How well do first-principles methods describe Mn5Al8 (R3m)?

Formation energy: lab: -40.8 kcal/mol, or -0.136 eV/atom (formation enthalpy, 298 K) | calculated: PET-OMat-S (machine-learned potential) -0.21 eV/atom
Lattice constant c: lab: 7.933 Å (powder diffraction) | calculated: PBEsol 7.608 Å
Lattice constant a: lab: 12.63 Å (powder diffraction) | calculated: PBEsol 12.47 Å